Computed values

With r2SCAN+rVV10, we obtain for germanium(II) selenide in Cmc2_1 an atomic volume of 22.8 Å^3/atom. As measured, GeSe (Pnma) has a volume of 22.91 Å³/atom (diffraction).
With r2SCAN+D4, we obtain for Bi2Ge3Se6 in P21 an atomic volume of 26.9 Å^3/atom.
With rev-vdW-DF2, we obtain for SnSb2Te4 in R-3m an atomic volume of 32.5 Å^3/atom. In experiments on it, the volume is 31.94 Å³/atom (diffraction).
With r2SCAN+U, we obtain for Tl2MoO4 in C2 an atomic volume of 19.5 Å^3/atom. In the lab, Tl2MoO4 (P-3m1) shows a volume of 19.68 Å³/atom (350 K, diffraction).
Calculations on CdIn7Ga2ON9 in Pmc2_1 with r2SCAN yield an atomic volume of 14.7 Å^3/atom.
Calculations on Ti2RuRh in Fm-3m with PBEsol yield an atomic volume of 14.3 Å^3/atom.
Calculations on ZrGeTe in P4/nmm with r2SCAN yield an atomic volume of 23.9 Å^3/atom. In experiments on it, the volume is 21.42 Å³/atom (diffraction).
Calculations on AuGaS2 in Ibam with r2SCANh yield an atomic volume of 22.7 Å^3/atom.
With r2SCAN+rVV10, we obtain for BiHg2TaO3F3 in Pc an atomic volume of 15.1 Å^3/atom.
Calculations on Y3BiO6 in R-3 with HSE06 yield an atomic volume of 15.4 Å^3/atom.
With r2SCAN, we obtain for LuNiSi3 in Cmmm an atomic volume of 15.6 Å^3/atom.
Calculations on MgSb3Te2 in P-3m1 with r2SCAN+rVV10 yield an atomic volume of 28.9 Å^3/atom.
With r2SCAN, we obtain for Y8Pt8O27 in P-4m2 an atomic volume of 12.3 Å^3/atom.
With HSE06, we obtain for MnGaO3 in Pmma an atomic volume of 11.1 Å^3/atom.
With r2SCAN, we obtain for Na2InGaSn4 in I-42d an atomic volume of 28.6 Å^3/atom.
Calculations on Ca2Y3In3Te8 in R-3m with r2SCAN yield an atomic volume of 33.7 Å^3/atom.